formula	symmetry	case	theory	remark	result	experiment
NiPtV	Imm2, no. 44	-	MACE-MPA-0 (machine-learned potential)	-	bulk modulus B 247 GPa	-
rhombohedral Bi2Se3	R-3m	-	GFN1-xTB (tight binding)	-	bulk modulus B 50 GPa	bulk modulus 53 GPa (rhombohedral tetradymite, 300 K, high-pressure powder XRD)
graphite (C)	P6$_{3}$/mmc, no. 194	Va$_\text{C}^{0}$ (site 2 of 2), +3% biaxial (0001) strain, 48-atom supercell, elemental reference states	r2SCAN+rVV10	doubtful: the cell's symmetry or starting geometry may have kept it from a lower structure	defect formation energy 8.0 eV	-
GaAl2N3	Cmc21	-	DFT (r2SCAN)	-	Voigt–Reuss–Hill shear modulus 125.8 GPa; aggregate Young's modulus Y (VRH) 313.7 GPa; Poisson's ratio from the Hill-averaged bulk and shear moduli 0.247; estimated Vickers hardness (empirical correlation) 19.00 GPa; polycrystalline longitudinal elastic wave velocity v$_{l}$ 9.356 km/s; shear sound speed (polycrystalline) 5.425 km/s	-
CrCuS$_{2}$	R3m, no. 160	Al$_\text{Cr}$, 1-in-7 replacement	DFT (PBE)	doubtful	calculated widest band gap in the vicinity of the Fermi level 0.635 eV; calculated energy of the lowest unoccupied state relative to the highest occupied state 0.635 eV	CrCuS2 (R3m): band gap 0.83 eV (nanostructure, UV-vis-NIR absorption)
Cu$_{3}$Zn$_{2}$Zr	P-3m1, no. 164	-	DFT (PBEsol)	-	E$_{form}$ -0.1 eV/atom	-
O$_{2}$Ti(B)	-	(1 0 0) facet, 11.8-Å-thick slab	DFT (PBE)	-	average nearest-neighbour interatomic distance 1.851 Å; film thickness t from the outermost nuclear positions 10.17 Å; minimum nearest-neighbour distance 1.733 Å	-
ordered Si$_{0.75}$Ge$_{0.25}$O$_{2}$	C2, no. 5	-	mBJ	-	calculated energy band gap 7.1 eV	-